Zr3Sc3Rh4In6 [Amm2], at 16 GPa
functional: r²SCAN
DOS near EF (about ±0.4 eV): 0.510 states/eV per atom

AgIn2AsS4 [Pmn21]
functional: GGA-PBEsol
DOS near EF (about ±0.4 eV): 0.255 states/eV per atom

SnNbHf2S8 [P2/m, No. 10], uniaxial strain ∥ [001]: -2%
functional: r²SCAN
DOS near EF (about ±0.4 eV): 0.268 states/eV per atom

Ni14CoMn [Amm2, No. 38], uniaxial strain ∥ [010]: -3.6%, transverse dimensions constant
functional: HSE
DOS near EF (about ±0.4 eV): 0.288 states/eV per atom
electron spin polarization in an energy window around EF: -25.93 %
maximum local spin moment: 3.772 Bohr magnetons

Co5NiGe3 [P6_3/mcm, No. 193], external pressure of 4 GPa
functional: r²SCAN
DOS near EF (about ±0.4 eV): 0.750 states/eV per atom
electron spin polarization in an energy window around EF: -10.82 %
maximum local spin moment: 1.351 Bohr magnetons

UPd2Si2 [I4/mmm], +2.4% biaxial strain in the (001) plane
functional: MS1
DOS near EF (about ±0.4 eV): 1.496 states/eV per atom
maximum local spin moment: 2.127 Bohr magnetons
strain energy per atom: 11.16 meV per atom
average in-plane stress (tensile positive): 3.750 GPa
measured: unstrained UPd2Si2 (I4/mmm): ordered moment = 1.96 μB (powder, for U, 4.2 K, neutron diffraction)

RuNb11 [Immm, No. 71]
functional: r²SCAN
DOS near EF (about ±0.4 eV): 1.077 states/eV per atom

AlCu6Ti5 [Immm, No. 71], -0.8% biaxial strain parallel to (010)
functional: r²SCAN
DOS near EF (about ±0.4 eV): 0.663 states/eV per atom
electron spin polarization in an energy window around EF: 17.66 %
maximum local spin moment: 0.965 Bohr magnetons
strain energy per atom: 0.771 meV per atom
average in-plane stress (tensile positive): -1.126 GPa

Al4NiMn3 [Pmmm, No. 47]
functional: SCAN+rVV10
DOS near EF (about ±0.4 eV): 0.445 states/eV per atom
electron spin polarization in an energy window around EF: -22.01 %
maximum local spin moment: 3.244 Bohr magnetons

Sn2InAg8 [C2/m, No. 12]
functional: GGA-PBEsol
DOS near EF (about ±0.4 eV): 0.299 states/eV per atom

NbV5Ta [P-1, No. 2]
functional: r²SCAN
DOS near EF (about ±0.4 eV): 1.455 states/eV per atom

Sn2As3O10 [Cm]
functional: DFT-LDA
DOS near EF (about ±0.4 eV): 0.194 states/eV per atom

Pb3Ba [R-3m, No. 166], uniaxial strain ∥ [0001]: +2.25%, transverse dimensions constant
functional: r²SCAN
DOS near EF (about ±0.4 eV): 0.477 states/eV per atom
uniaxial stress (+ tensile, − compressive): 1.341 GPa

Sr4MgZn3 [I41/amd]
functional: r²SCAN
DOS near EF (about ±0.4 eV): 0.744 states/eV per atom
E − E(P4/mmm ordering): -3.030 meV per atom

Nb3MoAl4 [Amm2]
functional: r²SCAN
DOS near EF (about ±0.4 eV): 0.674 states/eV per atom

Nb5Ba2O9 [P4/mmm, No. 123], +0.75% biaxial strain parallel to (100)
functional: v2-sregTM
DOS near EF (about ±0.4 eV): 0.199 states/eV per atom

W4Ge3Si5 [Cm], +3.6% biaxial strain in the (010) plane
functional: r²SCAN
DOS near EF (about ±0.4 eV): 0.176 states/eV per atom
strain energy per atom: 54.58 meV per atom
average in-plane stress (tensile positive): 15.94 GPa

Sn2Hg2AsSb3 [P1, No. 1]
functional: r²SCAN
DOS near EF (about ±0.4 eV): 0.092 states/eV per atom

PuCo3 [R-3m], +1% biaxial strain in the (0001) plane
functional: DFT-LDA
remark: doubtful
DOS near EF (about ±0.4 eV): 2.091 states/eV per atom
electron spin polarization in an energy window around EF: 68.48 %
maximum local spin moment: 4.487 Bohr magnetons

W3TaSe8 [Pmm2, No. 25], -1.6% biaxial strain parallel to (010)
functional: GFN1-xTB (tight binding)
remark: doubtful: the average over energy may be far from the value at the Fermi level itself, and can even change the other way
DOS near EF (about ±0.4 eV): 0.450 states/eV per atom

La3O8 [P-62m]
functional: PBEsol+SOC
DOS near EF (about ±0.4 eV): 1.371 states/eV per atom

Ru9O10 [P-1, No. 2]
functional: vdW-DF-C09
DOS near EF (about ±0.4 eV): 0.812 states/eV per atom

Ti7Fe4Co2 [C2/m]
functional: BEEF-vdW
DOS near EF (about ±0.4 eV): 1.215 states/eV per atom
electron spin polarization in an energy window around EF: -14.30 %
maximum local spin moment: 1.194 Bohr magnetons

Ti7ZrS8 [P-6m2, No. 187]
functional: GFN1-xTB (tight binding)
DOS near EF (about ±0.4 eV): 2.680 states/eV per atom

Ni2CuSn3 [R-3c, No. 167], lattice fixed to that of Sn3CuAg2
functional: rMS-RPBEl
DOS near EF (about ±0.4 eV): 0.619 states/eV per atom

Pt4Ni3 [R3], no spin
functional: TM
DOS near EF (about ±0.4 eV): 1.859 states/eV per atom

Ga2CuTe4 [Aem2, No. 39]
functional: TM
DOS near EF (about ±0.4 eV): 0.461 states/eV per atom

HgPbTe2 [C2/m, No. 12], -2.4% biaxial strain parallel to (010)
functional: OFR2
DOS near EF (about ±0.4 eV): 0.335 states/eV per atom

Zn3Au4Ti [Cmmm, No. 65]
functional: DFT-LDA
DOS near EF (about ±0.4 eV): 0.487 states/eV per atom

V4CaO10 [Pmm2, No. 25], FM ordering
functional: r²SCAN
DOS near EF (about ±0.4 eV): 0.194 states/eV per atom
electron spin polarization in an energy window around EF: 98.23 %
maximum local spin moment: 0.796 Bohr magnetons

WTa2Al8 [C2/m], -2% uniaxial strain along [001]
functional: r²SCAN
DOS near EF (about ±0.4 eV): 0.347 states/eV per atom
strain energy per atom: 3.561 meV per atom
uniaxial stress (+ tensile, − compressive): -3.804 GPa

PbZnCu2Te4 [Aem2, No. 39]
functional: vdW-DF2
DOS near EF (about ±0.4 eV): 0.480 states/eV per atom